Calculated properties

Compound & Space group & Theory & Average volume per atom [Å³/atom] & expt. \\
\hline
cobalt ditelluride & Pa$\bar{3}$, #205 & r2SCAN+rVV10 & 21.2 & CoTe2 (Pnnm): volume = 21.60 Å³/atom (diffraction) \\
Mn$_3$Nb$_8$O$_{16}$ & Pmna, #53 & r²SCAN & 12.1 & - \\